crystal	symmetry	case	method	remark	result	measured
BiLaO$_{2}$Te	I4mm	neutral La vacancy, 25-atom simulation cell	PBEsol	doubtful: the cell, or its vacuum, may be too small for this result	largest local spin magnetic moment μ$_{spin}$ 0.036 μB	-
MgH6Cu3O6Cl2	P-3m1	-	r2SCAN+D4	-	largest local spin magnetic moment μ$_{spin}$ 0.671 μB	-
Sn$_{3}$Mn$_{2}$O$_{8}$(110)	C2/m	10.5 Å thick	HSE06	-	largest local spin magnetic moment μ$_{spin}$ 4.361 μB	-
ilmenite CdSnO3	R-3	Rh substituting for Sn, 1 in 8	r2SCAN+D3(BJ)-ATM	doubtful: the run may have ended in a false, metastable or unconverged electronic or spin state	largest local spin magnetic moment μ$_{spin}$ 0.545 μB	-
CuPt$_{2}$Co(11$\bar{2}$0)	R3m	4.0 Å thick	PBEsol	-	largest local spin magnetic moment μ$_{spin}$ 2.049 μB	-
Sn$_{6}$Mn$_{6}$Sc	P6/mmm	-	BEEF-vdW	-	largest local spin magnetic moment μ$_{spin}$ 2.277 μB	ordered moment = 2.15 μB (powder, for Mn, 2 K, neutron diffraction)
HfMoO4	I41/amd	(110) surface, 3.5 Å film	r2SCAN	-	largest local spin magnetic moment μ$_{spin}$ 1.244 μB	-
trirutile NiSb$_{2}$O$_{6}$	-	-	r2SCAN	-	largest local spin magnetic moment μ$_{spin}$ 1.700 μB	ordered moment = 1.6 μB (for Ni, 1.5 K, neutron powder diffraction)
Na5RuO4	C2/m	-	PBEsol	-	largest local spin magnetic moment μ$_{spin}$ 2.100 μB	-
KNaEuNbO5	P4/nmm	-	HSEsol	-	largest local spin magnetic moment μ$_{spin}$ 6.004 μB	-
MnAgSe$_{2}$(11$\bar{2}$0)	P$\bar{3}$m1	3.8 Å thick	HSE06	-	largest local spin magnetic moment μ$_{spin}$ 4.232 μB	-
BiCoRbCl$_{6}$(11$\bar{2}$0)	P312	13.4 Å thick	HSE06	-	largest local spin magnetic moment μ$_{spin}$ 2.724 μB	-
TaNiO$_{4}$(110)	I4$_{1}$md	11.6 Å thick	LDA+U	-	largest local spin magnetic moment μ$_{spin}$ 1.051 μB	-
PuK$_{2}$Cl$_{6}$	C2/m	-	PBEsol+SOC	-	largest local spin magnetic moment μ$_{spin}$ 3.840 μB; maximum on-site orbital magnetic moment (absolute value) 2.897 μB	-
VZrHfS$_{6}$	-	2D sheet	PBEsol	-	largest local spin magnetic moment μ$_{spin}$ 0.928 μB	-
Pt$_{2}$Sn$_{2}$VSe$_{10}$	P$\bar{3}$m1	-	HSE06+D3(BJ)	-	largest local spin magnetic moment μ$_{spin}$ 1.957 μB	-
Cu$_{3}$VO$_{6}$	Cmc2$_{1}$	-	r2SCAN	-	largest local spin magnetic moment μ$_{spin}$ 0.659 μB	-
VOF$_{2}$	Pnn2	-	OFR2	-	largest local spin magnetic moment μ$_{spin}$ 1.016 μB	-
AlPS$_{4}$	C2/m	neutral P self-interstitial, 48-atom simulation cell	vdW-DF2	doubtful: the result may have an error that comes from the set-up or the analysis	largest local spin magnetic moment μ$_{spin}$ 0.254 μB	-
MnAg$_{3}$P$_{2}$O$_{8}$	P$\bar{1}$	neutral O self-interstitial, 42-atom simulation cell	PBEsol+U	-	largest local spin magnetic moment μ$_{spin}$ 3.804 μB	-
Al$_{4}$SrO$_{7}$	C2/c	substitutional Te impurity at the Al site (site 1 of 2), substitution level 1/8	HSE06	doubtful: the result may have an error that comes from the set-up or the analysis	largest local spin magnetic moment μ$_{spin}$ 0.193 μB	-
Fe4Pt5Ni	P4/mmm	(101) surface, 10.6 Å film	HSE06	doubtful: the cells may be in different spin or electronic states, so their differences needn't come from the stated change	largest local spin magnetic moment μ$_{spin}$ 3.638 μB	-
MnMoF$_{5}$	C2/c	-	vdW-DF-C09	-	largest local spin magnetic moment μ$_{spin}$ 4.535 μB	-
LiAgMn2Zr2S8	Imm2	-	BEEF-vdW	not the ground state	largest local spin magnetic moment μ$_{spin}$ 3.744 μB	-